compound; space group; case; method; remark; result; measured
MgGeNP; P3m1; +2% uniaxial strain along [11-20]; PET-OMAD-S+D3(BJ) (machine-learned potential); -; "energy difference ΔE with respect to the unstrained lattice 2.709 meV atom⁻¹; uniaxial normal stress (compression negative) 2.653 GPa"; -
HfRuCrN3; I4mm; -; DFT-PBEsol; -; calculated bandgap energy 0.00 eV; -
wurtzite GaN; P63mc; -; DFT-PBEsol; -; "GH 108.2 GPa; modulus of elasticity (Hill average) 272.6 GPa; elastic stiffness c11 346.2 GPa; elastic stiffness c12 127.4 GPa; elastic stiffness c13 91.80 GPa"; shear modulus = 123 GPa (isotropic average of measured elastic constants), Young's modulus = 295 GPa (nanoindentation), C11 = 390 GPa (single crystal, 300 K), C12 = 145 GPa (wurtzite, single crystal, bulk), C13 = 106 GPa (wurtzite, single crystal, bulk)
KI; Pm-3m; -; HSE06@PBE; -; calculated bandgap energy 4.12 eV; KI (Fm-3m): band gap = 6.3 eV (direct)
Ce2ZnZrO6; Fm-3m; -; LDA+U; -; net magnetic moment μ 0.20 Bohr magnetons per atom; -
Sn4Si4C5Ge3; P3m1; -; DFT-PBE; -; average DOS within approximately ±0.4 eV of the Fermi level 0.186 states/eV per atom; -
Ba4Se3S5; P1; -; r²SCAN+D3(BJ)-ATM; -; calculated smallest direct gap 1.519 eV; -
Bi2RuFeO6; R3; +3% biaxial strain in the (0001) plane; TPSS; -; "DOS(EF) 0.625 states/eV per atom; spin polarization around the Fermi energy 27.33 %; largest local spin magnetic moment μ_spin 3.718 μB"; -
TaWS4; P-6m2; -; rev-vdW-DF2; -; enthalpy of formation -1.13 eV atom⁻¹; -
stannite Cu2CdSnS4; -; on the lattice of Cu2ZnSnS4; LDA+U; -; calculated smallest direct gap 0.648 eV; unstrained Cu2CdSnS4 (tetragonal, I-42m): band gap = 1.4 eV
PbGa2O4; Cc; -1.5% biaxial strain in the (001) plane; GFN1-xTB (tight binding); -; average in-plane stress (tensile positive) -1.377 GPa; -
WS3; P-42_1m; -; PBE+D3(BJ); -; directionally averaged hole effective mass (harmonic mean) 0.961 m₀; -
In2GaAlN4; P3m1; P3m1 order with 30% unlike pairs; DFT-PBEsol; -; cell volume per atom 13.2 Å3/atom; -
Y2LuScO6; P-6m2; -; DFT (LDA); -; cell volume per atom 13.4 Å3/atom; -
Al6N5As; R32; -; r²SCAN+rVV10; -; me* 0.18 m₀; -
Zr6CoAl2; P-62m; +1.5% uniaxial strain along [11-20]; DFT-PBEsol; -; mean ε_trans -0.414 %; -
Heusler TiCo2Sn; Fm-3m; -; LAK; doubtful: the average over energy may be far from the value at the Fermi level itself, and can even change the other way; spin polarization around the Fermi energy 97.36 %; -
YHf2TaO8; I-4; -; DFT (r2SCAN); -; calculated smallest direct gap 4.474 eV; -
WMoAl10; P312; +2% biaxial strain in the (0001) plane; DFT-PBE; -; cell volume per atom 15.9 Å3/atom; -
LaMnSi2; Cmcm; +1% biaxial strain in the (010) plane; DFT-PBEsol; -; "lattice constant a 4.148 Å; unit-cell parameter b 17.38 Å; lattice parameter c 4.032 Å; crystallographic density Dx 5.713 g/cm³; mean nearest-neighbor separation 2.550 Å; shortest Mn–neighbor distance in the first coordination shell 2.350 Å"; LaMnSi2 (Cmcm): a = 4.191, b = 17.68, c = 4.073 Å (powder X-ray diffraction, on the paper's own axes)
Fe2PtPdNi4; Amm2; -1.5% uniaxial strain along [001]; DFT-PBEsol; -; "lattice constant a 3.633 Å; unit-cell parameter b 7.261 Å; lattice parameter c 7.186 Å; crystallographic density Dx 11.35 g/cm³; mean nearest-neighbor separation 2.472 Å; shortest Fe–neighbor distance in the first coordination shell 2.451 Å"; -
HfTaNb2C4; Cmmm; -; MACE-MPA-0 (machine-learned potential); -; cell volume per atom 11.6 Å3/atom; -
Sn3GeO8; Cmmm; -; revTPSS; doubtful: it includes the strain energy of another functional's geometry; energy relative to the Immm ordering -4.365 meV atom⁻¹; -
wurtz-stannite MgCu2SiS4; -; -; DFT (LDA); -; enthalpy of formation -0.84 eV atom⁻¹; -
Si3C2Ge; P3m1; at 0.5 GPa; DFT (LDA); -; average DOS within approximately ±0.4 eV of the Fermi level 0.244 states/eV per atom; -
Li3LaBi2; P-3m1; -; GW (G₀W₀@PBE); doubtful: the gap is so narrow that the bands may be crossed or inverted; calculated bandgap energy 0.02 eV; -
Cd3BiSbAs2; P-6m2; -; PET-OMat-S (machine-learned potential); without LO-TO splitting; highest optical phonon frequency at Γ 223 1/cm; -
W6AlSiC4; P-6m2; +2% uniaxial strain along [1-100]; DFT-PBEsol; -; "lattice constant a 3.107 Å; lattice parameter c 17.74 Å; crystallographic density Dx 13.68 g/cm³; mean nearest-neighbor separation 2.218 Å; shortest W–neighbor distance in the first coordination shell 2.088 Å; first-shell W bond distance (max.) 2.217 Å"; -
W3MoSe8; P-6m2; +2% uniaxial strain along [11-20]; rev-vdW-DF2; -; "directionally averaged hole effective mass (harmonic mean) 0.911 m₀; energy difference ΔE with respect to the unstrained lattice 4.178 meV atom⁻¹; uniaxial normal stress (compression negative) 3.259 GPa"; -
MoN; P6_3/mmc; -; vdW-DF-cx; -; average DOS within approximately ±0.2 eV of the Fermi level 0.395 states/eV per atom; -
BaSb2O6; P-31m; +2.4% biaxial strain in the (0001) plane; DFT (r2SCAN); without LO-TO splitting; highest optical phonon frequency at Γ 648 1/cm; -
SnGe9; Imm2; -0.8% uniaxial strain along [001]; GFN1-xTB (tight binding); -; cell volume per atom 24.9 Å3/atom; -